Computed values

With DFT (PBEsol), we obtain for Al1 O6 Sr2 Ti1 (Fm-3m, no. 225) (remark: without LO-TO splitting) a highest zone-center phonon frequency of 777 cm-1.
Calculations on Hf2NiAl3 (R-3m) with DFT (PBEsol) (remark: without LO-TO splitting) yield a highest zone-center phonon frequency of 490 cm-1.
With CHGNet 0.3.0 (machine-learned potential), we obtain for InGaPAs (R3m) (remark: without LO-TO splitting) a highest zone-center phonon frequency of 212 cm-1.
Calculations on LaRh$_2$B$_2$N (I4/mmm) with DFT (PBEsol) (remark: without LO-TO splitting) yield a highest zone-center phonon frequency of 1161 cm-1.
With MEAM (force field), we obtain for MoPt2-type VPt2 (Immm) (+2% biaxial strain in the (001) plane, other dimensions held) (remark: without LO-TO splitting) a highest zone-center phonon frequency of 308 cm-1.
Calculations on the Ir-Cu-Al compound IrCuAl$_2$ (P-6m2) (on the lattice of NiCuAl2) with MACE-MPA-0 (machine-learned potential) (remark: without LO-TO splitting) yield a highest zone-center phonon frequency of 372 cm-1.
Calculations on Na3InP2 (Ibam) with DFT (r2SCAN) (remark: without LO-TO splitting) yield a highest zone-center phonon frequency of 294 cm-1.
With DFT (r2SCAN), we obtain for 2H-SiC (P6$_3$mc) (+4.5% shear strain between [1-100] and [0001]) (remark: without LO-TO splitting) a highest zone-center phonon frequency of 848 cm-1. In the lab, unstrained SiC (3C (zinc blende), F-43m) shows a highest zone-centre phonon of 797.5 cm⁻¹ (292 K, FTIR reflectance).
With PET-MAD-S 1.6 (machine-learned potential), we obtain for the Ti-Ta-Nb-Mo compound TiTaNbMo$_3$ (Cmm2) (remark: without LO-TO splitting) a highest zone-center phonon frequency of 219 cm-1.
Calculations on Pb2MgSn2S5 (R-3m) (on the lattice of Pb2CdSn2S5) with PET-OMat-S (machine-learned potential) (remark: without LO-TO splitting) yield a highest zone-center phonon frequency of 268 cm-1.
Calculations on the lead aluminum tantalum oxide Pb$_2$AlTaO$_6$ (P4/mmm) with DFT (PBEsol) (remark: without LO-TO splitting) yield a highest zone-center phonon frequency of 736 cm-1.
Calculations on the magnesium indium tin arsenide MgIn$_2$SnAs$_4$ (I-42m) (at 2 GPa) with DFT-LDA (remark: without LO-TO splitting) yield a highest zone-center phonon frequency of 316 cm-1.
Calculations on the beryllium copper chloride BeCu$_2$Cl$_4$ (I-42m) (at 8 GPa) with PET-OMat-S (machine-learned potential) (remark: without LO-TO splitting) yield a highest zone-center phonon frequency of 580 cm-1.
With MACE-MPA-0 (machine-learned potential), we obtain for the La-Er-Al compound LaEr$_2$Al (P4/mmm) (remark: without LO-TO splitting) a highest zone-center phonon frequency of 219 cm-1.
With DFT (r2SCAN), we obtain for the Zr-Nb-Co compound Zr$_2$NbCo$_2$ (Immm) (+1.2% biaxial strain in the (001) plane) (remark: without LO-TO splitting) a highest zone-center phonon frequency of 236 cm-1.
Calculations on SbAl$_3$P$_4$ (P3m1) with DFT (PBEsol) (remark: without LO-TO splitting) yield a highest zone-center phonon frequency of 443 cm-1.
Calculations on the strontium lead telluride SrPb$_3$Te$_4$ (Cmmm) with PET-OMat-S (machine-learned potential) (remark: without LO-TO splitting) yield a highest zone-center phonon frequency of 116 cm-1.
With hybrid DFT (HSE06), we obtain for the Pd-In compound Pd$_2$In$_3$ (P-3m1) (-0.8% biaxial strain in the (0001) plane) (remark: doubtful: the k-mesh, or the interpolation on it, may be too coarse; without LO-TO splitting) a highest zone-center phonon frequency of 182 cm-1.
Calculations on the Na-In-Pb compound Na$_2$InPb (F-43m) with PET-OMAD-S (machine-learned potential) (remark: without LO-TO splitting) yield a highest zone-center phonon frequency of 149 cm-1.
Calculations on the lead magnesium selenide Pb$_3$MgSe$_4$ (P4/mmm) with GFN1-xTB (tight binding) (remark: without LO-TO splitting) yield a highest zone-center phonon frequency of 186 cm-1.
Calculations on Y$_2$Cl$_2$I$_3$Br (P1) with PET-OMat-S+D3(BJ) (machine-learned potential) (remark: without LO-TO splitting) yield a highest zone-center phonon frequency of 253 cm-1.
With DFT (r2SCAN), we obtain for monoclinic AlNbO4 (C2/m) (-1.5% uniaxial strain along [010]) (remark: without LO-TO splitting) a highest zone-center phonon frequency of 935 cm-1.
Calculations on the Co-Ni compound CoNi$_2$ (I4/mmm) (+1% biaxial strain in the (001) plane) with DFT (PBEsol) (remark: without LO-TO splitting) yield a highest zone-center phonon frequency of 287 cm-1.
With optB88-vdW, we obtain for SiCl$_3$ (R-3) (remark: without LO-TO splitting) a highest zone-center phonon frequency of 605 cm-1.